[MN15] tellurium(IV) oxide (TeO2) in C2/c, vanadium replacing Te, 1 out of 8: theoretical largest eigenvalue gap in the neighborhood of the Fermi level = 4.972 eV, theoretical gap between the highest occupied and lowest unoccupied levels = 4.972 eV, M_tot per cell = 1 μB, largest atomic spin magnetic moment = 0.986 μB; vs experiment: TeO2 (P41212): optical gap 3.69 eV (from a Tauc plot for an indirect gap, at room temperature, by diffuse reflectance, on a powder)
[LDA] Ir2CaSrSi2 in P4mm: electronic density of states near the Fermi level (within about 0.4 eV) = 0.471 states/eV per atom
[r2SCAN+rVV10] silver aluminium telluride (AgAlTe2) in I-42d, Ni replacing Ag (Ni_Ag), 1 out of 8: theoretical largest eigenvalue gap in the neighborhood of the Fermi level = 0.755 eV, theoretical gap between the highest occupied and lowest unoccupied levels = 0.755 eV; vs experiment: undoped AgAlTe2 (chalcopyrite, I-42d): band gap 2.27 eV (300 K)
[SOGGA] Al8CoHf2 in Cmmm, In replacing Al (In_Al) (site 1 of 3), 1 out of 24 (remark: doubtful: it includes the strain energy of another functional's geometry): ΔE_sub = 0.59 eV